DFT results

Q: What does r²SCAN+D3(BJ) give for MgGa$_{2}$SiO$_{6}$ (P-6m2)?
A: The volume per atom is 9.9 Å3/atom.

Task: estimate the MEAM (force field) result for FeMn$_{3}$Ni$_{3}$ (R3m).
Answer: volume per atom 11.7 Å3/atom

Task: estimate the DFT (r2SCAN) result for Y$_{3}$GaO (Pm-3m).
Answer: volume per atom 20.6 Å3/atom

Q: What does PET-OMat-S+D3(BJ) (machine-learned potential) give for Cd$_{5}$ZnSe$_{4}$Te$_{2}$ (P3m1)?
A: The volume per atom is 29.6 Å3/atom.

Task: estimate the DFT (PBEsol) result for Sb$_{2}$SeO$_{6}$ (Ccce).
Answer: volume per atom 13.0 Å3/atom

Task: estimate the r²SCAN+SOC result for pyrite-type PdSe$_{2}$ (at 15 GPa).
Answer: volume per atom 17.9 Å3/atom
Experimentally, PdSe2 (Pbca) at ambient pressure has a volume of 21.20 Å³/atom (diffraction).

Q: What does DFT (PBEsol) give for TiSiC$_{2}$ (R3m) (R3m order with 25% unlike pairs)?
A: The volume per atom is 11.6 Å3/atom.

Task: estimate the PET-OMat-S (machine-learned potential) result for CoNiAl$_{3}$ (Imm2) (-0.5% biaxial strain in the (100) plane).
Answer: volume per atom 13.3 Å3/atom

Q: What does DFT (PBEsol) give for PdPt$_{3}$Si$_{4}$ (P-1) (-1.5% uniaxial strain along [100])?
A: The volume per atom is 14.7 Å3/atom.

Q: What does DFT (PBEsol) give for Au2InBi (P4/mmm) (-0.75% uniaxial strain along [100])?
A: The volume per atom is 23.8 Å3/atom.

Q: What does DFT (r2SCAN) give for SrMg$_{2}$Ti$_{2}$O$_{7}$ (P1)?
A: The volume per atom is 11.1 Å3/atom.

Task: estimate the r²SCAN+D3(BJ) result for Cu$_{2}$VTe$_{3}$Se (Cm).
Answer: volume per atom 26.2 Å3/atom

Q: What does DFT (PBEsol) give for Cs$_{3}$RbSe$_{2}$ (Fmmm)?
A: The volume per atom is 46.3 Å3/atom.

Task: estimate the PET-MAD-S 1.6 (machine-learned potential) result for RbCl (R3m).
Answer: volume per atom 36.0 Å3/atom
Measurements on RbCl (Fm-3m) find a volume of 35.63 Å³/atom (diffraction).

Task: estimate the SevenNet-0 (machine-learned potential) result for InB$_{5}$P$_{3}$As$_{3}$ (Cm).
Answer: volume per atom 14.5 Å3/atom

Q: What does DFT (r2SCAN) give for AuNiS$_{2}$ (P6$_{3}$/mmc)?
A: The volume per atom is 17.3 Å3/atom.